Simulation summary

crystal & symmetry & functional & remark & formation energy per atom [eV atom⁻¹] & measured \\
\hline
pseudowollastonite-type strontium metasilicate & - & PBEsol & - & -3.1 & formation enthalpy = -390.6 kcal/mol \\
InTi$_2$C MAX phase & - & revPBE & - & -0.7 & - \\
LaSbS2Br2 & P21/c & r²SCAN+rVV10 & - & -1.5 & - \\
aluminum antimonide & - & revPBE+D3 & - & 0.0 & formation enthalpy = -50.4 kJ/mol (298 K) \\
half-Heusler ZrNiSn & F-43m & r²SCAN+rVV10, corrected for spin-orbit coupling & - & -0.8 & - \\
terbium manganite & Pnma & optB88-vdW & - & -2.9 & - \\
zinc selenide & - & BLYP & - & -0.8 & formation enthalpy = -163 kJ/mol \\
olivine-type beryllium aluminate & - & PBE & - & -2.9 & formation enthalpy = -2291.2 kJ/mol (298 K) \\
vacancy-ordered double perovskite cesium tellurium bromide & - & r2SCAN & - & -1.2 & - \\
Cd4P2I3 & Pbca & BLYP & - & -0.4 & - \\
iridarsenite (iridium diarsenide) & - & r²SCAN-L & - & -0.5 & - \\
CrPdO$_2$ delafossite & - & PBE & - & -1.4 & - \\
tetraindium tritelluride & Pnnm & HSE06 & - & -0.4 & formation enthalpy = -235.5 kJ/mol, or -0.3487 eV/atom (powder, 298.15 K, bomb calorimetry of the reaction with Te to InTe) \\
PdPb2 & I4/mcm & HSE06 & - & -0.3 & - \\
A15 Mo3Si & Pm-3n & revPBE+D3 & - & -0.4 & formation enthalpy = -125.2 kJ/mol, or -0.3244 eV/atom (single crystal, 298 K) \\
β-nickel monoaluminide & - & PET-OMat (a learned potential that was trained on PBE), at its own relaxed structure and not DFT's & - & -0.7 & formation enthalpy = -118 kJ/mol (ordered) \\
spinel cobalt chromite & - & r²SCANh & - & -2.3 & formation enthalpy = -1437.5 kJ/mol (298.15 K) \\
Fe$_2$BP$_3$O$_{12}$ & P6$_3$/m & revTPSS & - & -2.0 & - \\
Cu$_2$La & P6/mmm & r²SCANh & - & -0.2 & - \\
V$_4$Ba$_2$Te$_3$O$_{18}$ & C2/c & BEEF-vdW & it relaxed far from the starting structure & -2.1 & - \\
AlHfAu$_2$ & Fm-3m & BLYP & - & -0.5 & - \\
calcium dialuminate & C2/c & PBEsol & - & -3.1 & formation enthalpy = -4004 kJ/mol (298 K) \\
AgZr$_2$ & I4/mmm & BEEF-vdW & - & -0.1 & - \\
melilite-type dicalcium magnesium disilicate & - & HSE06+D3 & - & -3.2 & formation enthalpy = -3877.2 kJ/mol, or -3.3487 eV/atom (akermanite, 298 K) \\
1T-nickel ditelluride & - & PBE & - & -0.2 & formation enthalpy = -21 kcal/mol, or -0.304 eV/atom (298 K) \\
Cs2ZnSn3Se8 & P212121 & optB86b-vdW & - & -0.7 & - \\
lithium trihydrogen selenite & Pc & optB86b-vdW & - & -1.1 & formation enthalpy = -1371.7 kJ/mol (single crystal, 298.15 K, solution calorimetry) \\
NiLa$_3$ & Pnma & HSE06+D3 & - & -0.2 & formation enthalpy = -52.1 kJ/mol \\
NaCaB5O6(OH)6·5H2O & P-1 & optB86b-vdW & - & -1.7 & - \\
lanthanum hexaboride & Pm-3m & B3LYP & - & -0.6 & formation enthalpy = -400.4 kJ/mol (298 K, solution calorimetry in Pt) \\
calcite CaCO3 & R-3c & HSEsol & - & -2.4 & formation enthalpy = -1206.9 kJ/mol (limestone (calcite), 298.15 K) \\
β-gallium(II) sulfide & - & HSE06+D3 & - & -0.8 & formation enthalpy = -209.3 kJ/mol (298 K) \\